First-principles data

| crystal | symmetry | system | functional | remark | average volume per atom [A^3/atom] | observed |
|---|---|---|---|---|---|---|
| ordered In<sub>0.75</sub>Al<sub>0.25</sub>As | Pmm2, orthorhombic | - | HSE06 | - | 26.9 | - |
| ordered Hg<sub>0.25</sub>Zn<sub>0.75</sub>S | P-43m, cubic | - | Stillinger-Weber (force field) | - | 21.2 | - |
| IrPt3Si8 | Pm-3m | - | r²SCAN | - | 15.7 | - |
| MoTaHf<sub>2</sub>S<sub>4</sub>Se<sub>4</sub> | C2/m, monoclinic | - | HSE06+D3(BJ) | not the ground state | 21.1 | - |
| scandium monoselenide | P6<sub>3</sub>/mmc, hexagonal | - | rSCAN | - | 20.3 | ScSe (Fm-3m): volume 20.09 Å³/atom (diffraction) |
| K2SrSnTe4 | I-42m | -1.5% uniaxial strain along [100] | LDA | - | 32.9 | - |
| ordered Sr<sub>0.5</sub>Ca<sub>0.5</sub>Ag | Fm-3m, cubic | - | optPBE-vdW | - | 28.1 | - |
| ZnSnP2 | P-4m2 | - | vdW-DF3-opt1 | - | 22.4 | - |
| MoZr<sub>2</sub>TiN<sub>4</sub> | P3m1, trigonal | - | r²SCAN | doubtful | 11.2 | - |
| Ta<sub>2</sub>Se | P4/nmm, tetragonal | +1% (001) biaxial strain | rVV10 | - | 20.0 | unstrained Ta2Se (P4/nmm): volume 18.67 Å³/atom (diffraction) |
| Cu2ZnSnS2Te2 | Fmm2 | - | N12 | - | 23.6 | - |
| LaScGa2 | Cmmm | - | PBEsol | doubtful: it relaxed to a cell whose proportions differ from the given one's by over 8% | 21.6 | - |
| thallous selenide | P-3m1, trigonal | - | HSE03 | - | 34.8 | - |
| AlAgLaSr | F-43m, cubic | - | MACE-MPA-0 (machine-learned potential) | - | 29.0 | - |
| PtCaSiN | P4/nmm, tetragonal | - | HSE06 | - | 15.9 | - |
| chalcopyrite AgTlSe2 | I-42d | -2.25% biaxial strain in the (100) plane | AM05 | - | 29.3 | unstrained AgTlSe2 (P-31m): volume 28.01 Å³/atom (diffraction) |
| PbSr<sub>4</sub>Te<sub>3</sub>Se<sub>2</sub> | Cm, monoclinic | - | SevenNet-l3i5 (machine-learned potential) | - | 35.2 | - |
| ZrSn2S2Se4 | P-3m1 | - | r2SCAN+rVV10 | - | 24.9 | - |
| ordered Zr<sub>0.5</sub>Ti<sub>0.5</sub>S<sub>2</sub> | Imma, orthorhombic | - | LDA | - | 20.0 | - |
| Sr<sub>6</sub>AsN | C2/m, monoclinic | - | PBEsol | - | 38.0 | - |
| zinc-blende AlP | F-43m | - | AFQMC | - | 20.5 | - |
| chalcopyrite ZnSnAs2 | I-42d | - | rev-vdW-DF2 | - | 25.9 | volume 25.04 Å³/atom (diffraction) |
| OsNbP | F-43m, cubic | - | HSE06 | - | 16.6 | - |
| ZrLi<sub>2</sub>Se<sub>3</sub> | C2/m, monoclinic | - | PBEsol | - | 19.9 | - |